AlMo3 (Fm-3m)
functional: vdW-DF-cx
near-Fermi-level density of states (DOS, window half-width ≈ 0.2 eV): 0.820 states/eV per atom
mean Fermi velocity ⟨v_F⟩: 4.521 10⁵ m/s

Br5CuFr2 (P4/mmm)
functional: GGA-PBEsol
atomic volume: 36.0 Å3/atom

C2H8N4O3 (P21/c), at 2 GPa
functional: r2SCAN+D3(BJ)
longest center-to-vertex distance in the H coordination polyhedron: 1.032 Å
ΔV/V: -7.920 %

C8H2Cl4O4 (C2/m), at 6 GPa
functional: HSE06+D3
remark: doubtful
electron effective mass m*: 1.92 mₑ

C22H24Se4 (P-1)
functional: r2SCAN+D3(BJ)
remark: without LO-TO splitting
highest phonon wavenumber at q = 0 (without LO–TO splitting): 3201 cm⁻¹

Fe3Ge (Fm-3m), +2% biaxial strain in the (110) plane
functional: GGA-PBEsol
volumetric mass density: 8.703 g/cm^3
mean nearest-neighbor separation: 2.432 Å
minimum first-shell coordination distance d_min of Ge: 2.431 Å
longest center-to-vertex distance in the Ge coordination polyhedron: 2.489 Å
strain along the (110) plane normal: -1.494 %

CrHfN4Zr2 (C2)
functional: PBEsol+DMFT
maximum long-time d-shell magnetic moment in the paramagnetic phase: 2.589 μB
largest instantaneous d-shell magnetic moment: 2.939 μB

BaSb3 (P21/c)
functional: HSE
calculated E_g: 0.89 eV

Cs2LuScS4 (R-3m)
functional: HSEsol
atomic volume: 26.0 Å3/atom

Ag3Sb2 (Ibam)
functional: HSEsol
near-Fermi-level density of states (DOS, window half-width ≈ 0.2 eV): 0.365 states/eV per atom

orthorhombic plumbous chloride
functional: GGA-PBEsol
calculated E_g^dir: 3.830 eV
measured: band gap = 4.86 eV (probably a direct gap, at an unstated temperature, from optical spectra, on microcrystals embedded in NaCl)

Cd7S2Se2Te3 (R3m)
functional: PET-OMat-S+D3(BJ) (machine-learned potential)
B_0: 46 GPa

Nb2Ru5Ta2 (Immm)
functional: optB88-vdW
near-Fermi-level density of states (DOS, window half-width ≈ 0.2 eV): 0.833 states/eV per atom

PdPtV6 (Pm-3), constrained to the Ta6PdPt lattice
functional: OFR2
near-Fermi-level density of states (DOS, window half-width ≈ 0.2 eV): 1.736 states/eV per atom

HfN4VW2 (R3m)
functional: SevenNet-l3i5 (machine-learned potential)
remark: doubtful: it relaxed to a cell whose proportions differ from the given one's by over 8%
ΔH_f: -0.68 eV per atom

LaCaPS (R-3m)
functional: GGA-PBEsol
ΔH_f: -1.61 eV per atom

Ga2Ir2MgNiZr3 (Amm2)
functional: r²SCAN
calculated E_g: 0.00 eV

GaMgTi2 (I-4m2)
functional: GGA-PBEsol
ΔH_f: -0.10 eV per atom

Tl2NiH4 (I4/mmm)
functional: SCAN
near-Fermi-level density of states (DOS, window half-width ≈ 0.2 eV): 0.224 states/eV per atom

Bi4Se4Sn (C2/m)
functional: r²SCAN
atomic volume: 32.1 Å3/atom

zinc fluorotitanate (ZnTiF6) (Fm-3m)
functional: RPA@r2SCAN
remark: doubtful: it includes the strain energy of another functional's geometry
ΔH_f: -3.10 eV per atom

C26H26S2 (P-1)
functional: r2SCAN+D3(BJ)
cell parameter a: 4.499 Å
lattice parameter b: 9.215 Å
c-axis length: 12.27 Å
volumetric mass density: 1.362 g/cm^3
mean nearest-neighbor separation: 1.170 Å
minimum first-shell coordination distance d_min of C: 1.082 Å
measured: a = 4.584, b = 9.223, c = 12.488 Å (single crystal, 120 K, single-crystal X-ray diffraction, on the paper's own axes)

BaPd2Sb2Sc (P-3m1)
functional: LAK
near-Fermi-level density of states (DOS, window half-width ≈ 0.2 eV): 0.377 states/eV per atom

Y5Mo2Se12 (C2/m)
functional: BEEF-vdW
near-Fermi-level density of states (DOS, window half-width ≈ 0.4 eV): 0.375 states/eV per atom